DFT results

Task: estimate the PBEsol result for MoTaW4 in Cmmm.
Answer: lowest ω_opt(Γ) (< 0 if imaginary) 148.5 cm⁻¹, λ_ep 0.217 and electron mean free path at room temperature 21.52 nm

Q: What does PET-MAD-S 1.6 (machine-learned potential) give for palladium?
A: The volume is 14.9 Å³ per atom.
When it is measured, the volume is 14.71 Å³/atom (diffraction).

Task: estimate the r2SCAN+D3(BJ)-ATM result for Al2Se5 in I4/m (+1% biaxial strain in the (001) plane, other dimensions held) (remark: without LO-TO splitting).
Answer: ω_max(Γ) 418 cm⁻¹

Q: What does HSE06 give for rock-salt InSe in Fm-3m (+3% uniaxial strain along [001], other dimensions held)?
A: The lowest ω_opt(Γ) (< 0 if imaginary) is 39.39 cm⁻¹.